Calculated properties

compound	space group	case	method	remark	result	observed
Li₂Tl₂STe₃	C2	+1% equibiaxial strain in (001)	LDA (VWN)	-	calculated Eg^dir 0.569 eV	-
YAl₂	P6/mmm	-2% equibiaxial strain in (0001)	PBEsol	doubtful	strain energy 8.758 meV per atom	-
Cu₂ZnO₄	I4₁/amd	-	r2SCAN	without LO-TO splitting	highest-frequency Γ mode without LO–TO splitting 696 1/cm	-
Na₂SnTeO₆	R3	-	r2SCAN	without LO-TO splitting	highest-frequency Γ mode without LO–TO splitting 678 1/cm	-
Mg₂Sn₂Se₃Te	Cm	-	r2SCAN	-	hole effective mass (harmonic mean over directions) 0.236 m0	-
MoW₂H₃	Cmcm	-	MACE-MPA-0 (machine-learned potential)	-	Hill-averaged shear modulus GH 119.9 GPa; aggregate Young's modulus Y (VRH) 320.3 GPa; highest zone-center phonon frequency of the computed cell 1159 1/cm; E_mix (ref. WH and MoH, both P63/mmc) 9.512 meV per atom; ν (Hill average) 0.336; vL (polycrystal) 5.770 km/s	-
Mo2AsP	Pmn21	-	PET-MAD-S 1.6 (machine-learned potential)	-	E_f -0.43 eV atom⁻¹	-
LiBa₂AgP₂	P6̄m2	-	OFR2	-	average electron effective mass 0.45 m0	-
Ag₂CoSiO₄	I4̄2m	-	r2SCAN+rVV10	-	magnetization M 0.38 μB per atom	-
CsCaH₂F	P4/mmm	-	PET-MAD-S 1.6+D3(BJ) (machine-learned potential)	-	E_f -1.62 eV atom⁻¹	-
BaTe	Pm-3m	at 1.5 GPa	PBEsol	-	volume per atom 34.7 A^3/atom	BaTe (Fm-3m) at ambient pressure: volume 42.62 Å³/atom (diffraction)
trigonal K₂SiH₆	-	-	r2SCAN	-	volume per atom 12.3 A^3/atom	-
LaRhSi₂	R3̄m	-	HSE06	-	calculated E_gap 0.00 eV	LaRhSi2 (oC16 (CeNiSi2 type), Cmcm): band gap 0 eV (a metal, no gap)
CdHgZn₂Te₂Se₂	P2	-	Stillinger-Weber (force field)	-	volume per atom 28.1 A^3/atom	-
Ba6ZrO8	Fm-3m	-	r2SCAN+D3(BJ)	-	calculated E_gap 3.04 eV	-
K2PbSnP2	P3m1	-	PBEsol	-	single-crystal elastic constant C13 15.21 GPa; single-crystal elastic constant C33 39.45 GPa; single-crystal elastic constant C44 15.12 GPa; ν (Hill average) 0.243; vL (polycrystal) 3.423 km/s; vt (polycrystal) 1.995 km/s	-
La2Pd2PSbO2	P4mm	-	HSE06	-	mean density of states in a window of roughly ±0.2 eV centred on EF 0.321 states/eV per atom	-
KAuSeS	Pmc2₁	-	SevenNet-0 (machine-learned potential)	-	volume per atom 27.5 A^3/atom	-
Ba₄Pd₄Te₃Se	Imm2	under biaxial strain of +3% in the (010) plane, other dimensions fixed	r2SCAN+SOC	doubtful: the gap is so narrow that the bands may be crossed or inverted	calculated E_gap 0.03 eV	-
InGaSSe	Cm	-2.25% equibiaxial strain in (001)	MACE-MPA-0+D3(BJ) (machine-learned potential)	-	strain energy 2.904 meV per atom; avg. in-plane stress (+ = tension) -0.947 GPa	-
HfAuGa	F4̄3m	-	HSE06	-	frequency of the lowest Γ-point optical mode (negative values denote imaginary frequencies) 157.9 1/cm	-
La₂InGa₃Al₄	Amm2	[001] axis strained uniaxially by +1.6%	r2SCAN	-	longest In bond length in the first coordination shell 2.758 angstrom; mean strain normal to the load axis -0.612 %	-
Mg₆HgO₇	I4/mmm	-	SevenNet-0 (machine-learned potential)	-	E_f -2.28 eV atom⁻¹	-
MgS₂	Pa3̄	-	MACE-MPA-0+D3(BJ) (machine-learned potential)	-	E_f -1.09 eV atom⁻¹	-
ScTaAl₄	F4̄3m	-	PET-OMat-S (machine-learned potential)	-	E_f -0.34 eV atom⁻¹	-
PtNiSe₄	P2/m	-	r2SCAN+D3(BJ)	-	mean density of states in a window of roughly ±0.2 eV centred on EF 0.391 states/eV per atom	-
Zr₃Ti₃Si₂P	P6̄2m	-	PBEsol	-	frequency of the lowest Γ-point optical mode (negative values denote imaginary frequencies) 166.5 1/cm; ab-plane electron-phonon resistivity at 300 K 73.85 micro-ohm cm; e-ph resistivity at 300 K (I ∥ c) 16.33 micro-ohm cm; electron-phonon mass enhancement parameter λ 0.155; mean free path of electrons at 300 K 9.462 nm	-
SrMg₂N₂	P3̄m1	[11̄00] axis strained uniaxially by +0.75%	MN12-SX	-	calculated Eg^dir 3.069 eV	-
Ni₂GaAl	P4/mmm	-	r2SCAN	-	bulk modulus B 178 GPa	-
WPtAg	P4/nmm	-1.2% biaxial strain in the (001) plane	r2SCAN+D3(BJ)-ATM+SOC	-	volume per atom 15.7 A^3/atom	-
Pt4Si3Ge	Pm	-	r2SCAN+SOC	-	volume per atom 15.4 A^3/atom	-
YAgSSe	R3̄m	-	N12	-	E_f -1.15 eV atom⁻¹	-